Calculated properties

rhombohedral nickel lead sulfide Ni₃Pb₂S₂ [R-3m] by r2SCAN => formation enthalpy -0.39 eV per atom
orthorhombic ordered Mg₀.₅Zn₀.₅Br₂ [Cmmm] by r2SCAN => effective mass of electrons 0.30 m_0
hexagonal YAlO3 [P63/mmc], at 4 GPa by MACE-MPA-0 (machine-learned potential) => volume 11.8 A^3/atom [experiment: YAlO3 (P63/mmc) at ambient pressure: volume 12.34 Å³/atom (diffraction)]
cubic indium titanium oxide InTiO₃ [Pm-3m] by MACE-MPA-0 (machine-learned potential) => Hill shear modulus 69.70 GPa, VRH Young's modulus 188.7 GPa, second-order elastic constant C11 304.6 GPa, second-order elastic constant C12 170.2 GPa, second-order elastic constant C44 71.45 GPa, VRH Poisson's ratio 0.354
trigonal tin platinum telluride SnPtTe₄ [P-3m1] by r2SCAN+rVV10 => average DOS within approximately ±0.2 eV of the Fermi level 0.392 states/eV per atom
diamond cubic Si [Fd-3m] by LDA (remark: without LO-TO splitting) => highest-frequency Γ mode without LO–TO splitting 514 cm⁻¹ [experiment: highest zone-centre phonon 520.4 cm⁻¹ (diamond cubic, Raman spectroscopy)]
zincblende GaAs, -2% biaxial strain in the (001) plane by LDA => volume 21.7 A^3/atom [experiment: unstrained GaAs (F-43m): volume 22.59 Å³/atom (diffraction)]
CrTiCN [Cm] by PBEsol => a 5.063 Å, b-axis length 2.991 Å, length of lattice vector c 5.044 Å, mass density 5.824 g/cm^3, mean nearest-neighbour (NN) spacing 2.052 Å, lattice parameter β (conventional cell) 110.0 deg
GeScSbSe4 [I-4m2] by r2SCAN => volume 24.9 A^3/atom
tetragonal yttrium indium phosphide YInP₂ [P4/mmm] by rVV10 => elastic Debye temperature θD 327.7 K
SnSi4C5 [R3m], -1% biaxial strain in the (0001) plane by SevenNet-l3i5 (machine-learned potential) => volume 11.4 A^3/atom
triclinic YInGeSiO₇ [P1], +1% biaxial strain in the (001) plane by PBE => a 4.913 Å, b-axis length 5.676 Å, length of lattice vector c 5.648 Å, mass density 4.655 g/cm^3, mean nearest-neighbour (NN) spacing 1.792 Å, minimum first-shell coordination distance d_min of Ge 1.758 Å
NaLaTa2O6 [P4/mmm], +2% biaxial strain in the (110) plane, other dimensions held by PET-OMAD-S (machine-learned potential) => E_strain 11.35 meV per atom, mean in-plane stress (negative in compression) 6.511 GPa
KScSn2O6 [P4/mmm] by PBEsol => effective mass of electrons 0.22 m_0
cubic Zr-Ag compound Zr₃Ag [Pm-3m] by PBEsol => lowest zone-centre optic mode frequency (negative when imaginary) 106.5 cm⁻¹
trigonal K₂BiAsSnS₆ [P3], +2% biaxial strain in the (0001) plane by PET-OMat-S (machine-learned potential) => volume 28.7 A^3/atom
trigonal ordered Hg₀.₅Zn₀.₅O [P3m1] by MACE-MPA-0 (machine-learned potential) (remark: without LO-TO splitting) => highest-frequency Γ mode without LO–TO splitting 519 cm⁻¹
hexagonal WAsI [P-6m2], on the lattice of WPI by r2SCAN+rVV10 => average DOS within approximately ±0.2 eV of the Fermi level 0.730 states/eV per atom
trigonal gallium aluminum phosphide Ga₂AlP₃ [P3m1], +1% uniaxial strain along [0001] by LDA => volume 20.2 A^3/atom
trigonal Ge₂SbGaTe₅ [P3m1], -3% biaxial strain in the (0001) plane by LDA => average DOS within approximately ±0.2 eV of the Fermi level 0.360 states/eV per atom
hexagonal ScTaP₂Cl₂ [P-6m2] by r2SCAN+D3(BJ) => volume 19.3 A^3/atom
rhombohedral ZnGeCl₆ [R-3], on the lattice of ZnSnCl6 by HSE06@PBE => calculated lowest direct bandgap 2.272 eV
orthorhombic Ti-Al compound Ti₃Al₅ [Pmmm], -1% uniaxial strain along [100] by PBEsol => a 3.849 Å, b-axis length 4.015 Å, length of lattice vector c 8.082 Å, mass density 3.703 g/cm^3, mean nearest-neighbour (NN) spacing 2.736 Å, minimum first-shell coordination distance d_min of Al 2.705 Å
tetragonal sodium potassium cobalt fluoride NaKCoF₄ [I4mm] by vdW-DF (remark: doubtful: it includes the strain energy of another functional's geometry) => formation enthalpy -2.57 eV per atom